First-principles data

DFT-PBE predicts that trigonal Ta<sub>2</sub>Nb<sub>2</sub>CN<sub>3</sub> in P3m1, #156 (+0.5% biaxial strain in the (0001) plane) has an a-axis lattice constant of 3.021 Å, a unit-cell edge length c of 11.06 Å, a mass density of 11.43 g cm⁻³, a mean distance to the closest neighbouring atom of 2.206 Å, a minimum first-shell coordination distance d<sub>min</sub> of Ta of 2.196 Å and a longest Ta–X distance (X = first-shell neighbor) of 2.263 Å. DFT-r2SCAN predicts that tetragonal NaBiHf<sub>2</sub>O<sub>6</sub> in P4/mmm, #123 has an a-axis lattice constant of 4.057 Å, a unit-cell edge length c of 8.183 Å, a mass density of 8.443 g cm⁻³, a mean distance to the closest neighbouring atom of 2.191 Å, a minimum first-shell coordination distance d<sub>min</sub> of Hf of 2.023 Å and a longest Hf–X distance (X = first-shell neighbor) of 2.069 Å. PBE+D3(BJ) gives trigonal ordered In<sub>0.75</sub>Ga<sub>0.25</sub>Se in P3m1, #156 (-1% biaxial strain in the (11-20) plane) an a-axis lattice constant of 3.938 Å, a unit-cell edge length c of 16.43 Å, a mass density of 5.453 g cm⁻³, a mean distance to the closest neighbouring atom of 2.608 Å, a minimum first-shell coordination distance d<sub>min</sub> of Se of 2.525 Å and a longest Se–X distance (X = first-shell neighbor) of 2.643 Å. DFT-PBEsol gives tetragonal Sn<sub>2</sub>CGe in P-4m2, #115 (at 2 GPa) an a-axis lattice constant of 3.875 Å, a unit-cell edge length c of 5.627 Å, a mass density of 6.328 g cm⁻³, a mean distance to the closest neighbouring atom of 2.331 Å, a minimum first-shell coordination distance d<sub>min</sub> of Ge of 2.547 Å and a longest Ge–X distance (X = first-shell neighbor) of 2.547 Å. DFT-PBE gives monoclinic Ag<sub>2</sub>ZnSiSe<sub>4</sub> in C2, #5 (I-4 order) an a-axis lattice constant of 8.496 Å, a lattice parameter b of 11.03 Å, a unit-cell edge length c of 6.008 Å, a mass density of 5.215 g cm⁻³ and a mean distance to the closest neighbouring atom of 2.430 Å. DFT-PBE gives trigonal TiCoNiSi<sub>6</sub> in P3m1, #156 (at 2.5 GPa) an a-axis lattice constant of 3.670 Å, a unit-cell edge length c of 10.80 Å, a mass density of 4.403 g cm⁻³ and a mean distance to the closest neighbouring atom of 2.325 Å. DFT-r2SCAN predicts that trigonal CaZn<sub>2</sub>Sb<sub>2</sub> in P-3m1, #164 (at 0.5 GPa) has an a-axis lattice constant of 4.432 Å, a unit-cell edge length c of 7.439 Å, a mass density of 5.439 g cm⁻³, a mean distance to the closest neighbouring atom of 2.786 Å, a minimum first-shell coordination distance d<sub>min</sub> of Sb of 2.683 Å and a longest Sb–X distance (X = first-shell neighbor) of 2.786 Å. Experiment gives CaZn2Sb2 (P-3m1) at ambient pressure a = 4.441 Å. DFT-r2SCAN predicts that trigonal ordered Hg<sub>0.5</sub>Zn<sub>0.5</sub>Se in P3m1, #156 (at 3 GPa) has an a-axis lattice constant of 4.092 Å, a unit-cell edge length c of 27.38 Å, a mass density of 7.090 g cm⁻³, a mean distance to the closest neighbouring atom of 2.481 Å, a minimum first-shell coordination distance d<sub>min</sub> of Hg of 2.589 Å and a longest Hg–X distance (X = first-shell neighbor) of 2.614 Å. DFT-PBE predicts that Ni in Fm-3m has an a-axis lattice constant of 3.518 Å, a mass density of 8.957 g cm⁻³ and a mean distance to the closest neighbouring atom of 2.487 Å. Experimentally, it has a = 3.52 Å (fcc, 298 K) and a density of 8.902 g/cm³ (cubic close-packed, 298 K). DFT-PBEsol gives fluorite-type titanium dihydride an a-axis lattice constant of 4.375 Å, a mass density of 3.956 g cm⁻³ and a mean distance to the closest neighbouring atom of 1.895 Å. As measured, it has a = 4.424 Å (δ (fcc), hydrogen-saturated, H/M = 2.0, XRD) and a density of 3.75 g/cm³ (fcc). DFT-PBEsol gives cubic Pb<sub>2</sub>SnTiO<sub>6</sub> in Fm-3m, #225 (at 1.5 GPa) an a-axis lattice constant of 7.969 Å, a mass density of 8.884 g cm⁻³, a mean distance to the closest neighbouring atom of 2.128 Å, a minimum first-shell coordination distance d<sub>min</sub> of Sn of 2.041 Å, a longest Sn–X distance (X = first-shell neighbor) of 2.041 Å and a (V − V<sub>0</sub>)/V<sub>0</sub> of -0.826 %. DFT-PBE gives alpha-cesium antimony chloride in P321, #150 (-0.75% biaxial strain in the (11-20) plane) an a-axis lattice constant of 7.787 Å, a unit-cell edge length c of 9.417 Å, a mass density of 3.206 g cm⁻³, a mean distance to the closest neighbouring atom of 2.864 Å, a minimum first-shell coordination distance d<sub>min</sub> of Cs of 3.792 Å and a longest Cs–X distance (X = first-shell neighbor) of 4.044 Å. Experiment gives unstrained Cs3Sb2Cl9 (P321) a = 7.633, c = 9.345 Å (diffraction).